Lattice constant a, by material and method

AgAlTe2 (I-42d)
- calculated, PBE0: 6.382 Å
- calculated, DFT (LDA): 6.206 Å
- calculated, DFT-PBEsol: 6.284 Å
- expt.: 6.296 Å (chalcopyrite)
- expt.: 6.309 Å (chalcopyrite, 298 K)

NbSnS2 (P63/mmc)
- calculated, DFT-r2SCAN: 3.34 Å
- calculated, DFT-PBE: 3.346 Å
- calculated, DFT-PBEsol: 3.297 Å
- expt.: 3.324 Å (hexagonal, Sn-intercalated NbS2)

ErCo2Si2 (I4/mmm)
- calculated, DFT-PBEsol: 3.808 Å
- expt.: 3.874 Å (295 K, diffraction)

ErMnO3 (P63cm)
- calculated, PBE+U: 6.155 Å
- expt.: 6.117 Å (hexagonal YMnO3 type)
- expt.: 6.112 Å (hexagonal)
- expt.: 6.115 Å (polycrystal, X-ray diffraction)

La2Ni2I (P-6m2)
- calculated, DFT-PBEsol: 4.061 Å
- calculated, DFT-r2SCAN: 4.123 Å
- expt.: 4.139 Å (296 K, X-ray diffraction)

K3Bi (P63/mmc)
- calculated, DFT (LDA): 5.982 Å
- expt.: 6.191 Å (LT, Na3As type)
- expt.: 6.178 Å (Na3As type, low-temperature phase, below 673 K)
- expt.: 6.18 Å (Na3As type)

NbAl3 (I4/mmm)
- calculated, DFT-r2SCAN: 3.88 Å
- expt.: 5.438 Å (tetragonal)

Ba5Ga5Sn (P-6m2)
- calculated, DFT-r2SCAN: 5.999 Å
- expt.: 5.995 Å (diffraction)